Computed values

scheelite ScVO4; r²SCAN; ∂Eg/∂p 1.7 meV/GPa; calculated band gap volume deformation potential -0.30 eV; calculated change in the smallest direct energy gap per unit volumetric strain -0.30 eV; modulus of hydrostatic compression 172 GPa; vs lab value: ScVO4 (zircon, I41/amd): bulk modulus 178 GPa (300 K, high-pressure powder XRD)
BaDy2PdO5 (P4/mbm); r²SCAN (remark: 4f levels left out); ∂Eg/∂p 20.1 meV/GPa; calculated band gap volume deformation potential -3.01 eV; calculated change in the smallest direct energy gap per unit volumetric strain -3.19 eV; modulus of hydrostatic compression 150 GPa
Ba4SiAs4 (P42/nmc); r²SCAN+rVV10; ∂Eg/∂p -30.6 meV/GPa; calculated band gap volume deformation potential 1.25 eV; calculated change in the smallest direct energy gap per unit volumetric strain 0.93 eV; modulus of hydrostatic compression 40.8 GPa
YInF6 (Fm-3m); r²SCAN; ∂Eg/∂p 79.6 meV/GPa; calculated band gap volume deformation potential -6.87 eV; calculated change in the smallest direct energy gap per unit volumetric strain -6.87 eV; modulus of hydrostatic compression 86.3 GPa
MgNiF6 (R-3m); r²SCAN+U+rVV10; ∂Eg/∂p -29.0 meV/GPa; calculated band gap volume deformation potential 0.48 eV; calculated change in the smallest direct energy gap per unit volumetric strain 0.30 eV; modulus of hydrostatic compression 16.5 GPa
LiCdGaF6 (P-31c); r²SCAN; ∂Eg/∂p 32.9 meV/GPa; calculated band gap volume deformation potential -2.63 eV; calculated change in the smallest direct energy gap per unit volumetric strain -2.57 eV; modulus of hydrostatic compression 80.1 GPa
Gd3NbO7 (P-1); r²SCAN; ∂Eg/∂p -13.0 meV/GPa; calculated band gap volume deformation potential 2.04 eV; calculated change in the smallest direct energy gap per unit volumetric strain 1.87 eV; d ln μ/d ln V of the magnetic moment μ 0.03; modulus of hydrostatic compression 158 GPa
BaSrBiFeO6 (F-43m); r²SCAN+U; ∂Eg/∂p 25.8 meV/GPa; calculated band gap volume deformation potential -3.74 eV; calculated change in the smallest direct energy gap per unit volumetric strain -3.74 eV; d ln μ/d ln V of the magnetic moment μ 0.02; modulus of hydrostatic compression 145 GPa
AgBi2RhO6 (R3); r²SCAN; ∂Eg/∂p -1.5 meV/GPa; calculated band gap volume deformation potential 0.16 eV; calculated change in the smallest direct energy gap per unit volumetric strain 0.16 eV; modulus of hydrostatic compression 109 GPa
RbMnO2 (P-1); r²SCAN+U; ∂Eg/∂p 17.2 meV/GPa; calculated band gap volume deformation potential -0.79 eV; calculated change in the smallest direct energy gap per unit volumetric strain -0.78 eV; d ln μ/d ln V of the magnetic moment μ 0.10; modulus of hydrostatic compression 46.1 GPa
Rb2KBi2Cl9 (P321); r²SCAN+rVV10; ∂Eg/∂p -103 meV/GPa; calculated band gap volume deformation potential 1.36 eV; calculated change in the smallest direct energy gap per unit volumetric strain 1.73 eV; modulus of hydrostatic compression 13.1 GPa
6H-perovskite Ba3CoSb2O9; r²SCAN+U; ∂Eg/∂p 8.9 meV/GPa; calculated band gap volume deformation potential -1.02 eV; calculated change in the smallest direct energy gap per unit volumetric strain -0.99 eV; d ln μ/d ln V of the magnetic moment μ 0.02; modulus of hydrostatic compression 114 GPa
FeF3 (Fd-3m); r²SCAN+U; ∂Eg/∂p -6.7 meV/GPa; calculated band gap volume deformation potential 0.40 eV; calculated change in the smallest direct energy gap per unit volumetric strain 0.32 eV; d ln μ/d ln V of the magnetic moment μ 0.02; modulus of hydrostatic compression 58.9 GPa; vs lab value: FeF3 (R-3c): bulk modulus 14 GPa (time-of-flight neutron powder diffraction to 8.28 GPa)
CsK2Ag3Sb2 (R-3m); r²SCAN+rVV10; ∂Eg/∂p -121 meV/GPa; calculated band gap volume deformation potential 2.82 eV; calculated change in the smallest direct energy gap per unit volumetric strain 2.82 eV; modulus of hydrostatic compression 23.4 GPa
Pb2RhF7 (P2_1/c); r²SCAN; ∂Eg/∂p -4.8 meV/GPa; calculated band gap volume deformation potential 0.28 eV; calculated change in the smallest direct energy gap per unit volumetric strain 0.28 eV; modulus of hydrostatic compression 58.0 GPa
NaTbS2 (R-3m); r²SCAN (remark: 4f levels left out); ∂Eg/∂p -45.5 meV/GPa; calculated band gap volume deformation potential 2.17 eV; calculated change in the smallest direct energy gap per unit volumetric strain 1.46 eV; modulus of hydrostatic compression 47.8 GPa
YBi2NiO6 (R3); r²SCAN+U; ∂Eg/∂p 12.9 meV/GPa; calculated band gap volume deformation potential -1.53 eV; calculated change in the smallest direct energy gap per unit volumetric strain -0.38 eV; d ln μ/d ln V of the magnetic moment μ 0.05; modulus of hydrostatic compression 118 GPa
MgGa2S4 (I-4); r²SCAN; ∂Eg/∂p 88.3 meV/GPa; calculated band gap volume deformation potential -3.88 eV; calculated change in the smallest direct energy gap per unit volumetric strain -3.88 eV; modulus of hydrostatic compression 43.9 GPa
Rb3VCl6 (C2/c); r²SCAN+U+rVV10; ∂Eg/∂p -43.6 meV/GPa; calculated band gap volume deformation potential 0.94 eV; calculated change in the smallest direct energy gap per unit volumetric strain 0.94 eV; d ln μ/d ln V of the magnetic moment μ 0.03; modulus of hydrostatic compression 21.5 GPa
Na2Zn(OH)4 (P2_1/c); r²SCAN; ∂Eg/∂p 79.7 meV/GPa; calculated band gap volume deformation potential -2.75 eV; calculated change in the smallest direct energy gap per unit volumetric strain -2.76 eV; modulus of hydrostatic compression 34.5 GPa
Sr6Bi2O11 (P1); r²SCAN; ∂Eg/∂p 34.4 meV/GPa; calculated band gap volume deformation potential -3.00 eV; calculated change in the smallest direct energy gap per unit volumetric strain -3.27 eV; modulus of hydrostatic compression 87.0 GPa
CuZnAuO4 (Imma); r²SCAN; ∂Eg/∂p 28.0 meV/GPa; calculated band gap volume deformation potential -1.57 eV; calculated change in the smallest direct energy gap per unit volumetric strain 0.12 eV; modulus of hydrostatic compression 56.2 GPa
Tutton salt K2Zn(SeO4)2·6H2O; r²SCAN; ∂Eg/∂p -26.6 meV/GPa; calculated band gap volume deformation potential 0.71 eV; calculated change in the smallest direct energy gap per unit volumetric strain -0.60 eV; modulus of hydrostatic compression 26.8 GPa
ordered Mg0.5Cd0.5Te (Cm); r²SCAN+rVV10; ∂Eg/∂p 94.3 meV/GPa; calculated band gap volume deformation potential -3.82 eV; calculated change in the smallest direct energy gap per unit volumetric strain -3.82 eV; modulus of hydrostatic compression 40.5 GPa